Computed values

## YAu (No. 63)
HSE12s results
volume: 24.0 Å³ per atom
measured: YAu (Pm-3m): volume 22.54 Å³/atom (diffraction)

## BeCd6Se7 (R3)
DFT-PBEsol results
single-crystal elastic constant C13: 38.28 GPa
single-crystal elastic constant C33: 91.99 GPa
single-crystal elastic constant C44: 16.29 GPa
Hill-averaged Poisson ratio: 0.349
polycrystalline longitudinal sound velocity: 3.779 km s⁻¹
v_t (polycrystal): 1.821 km s⁻¹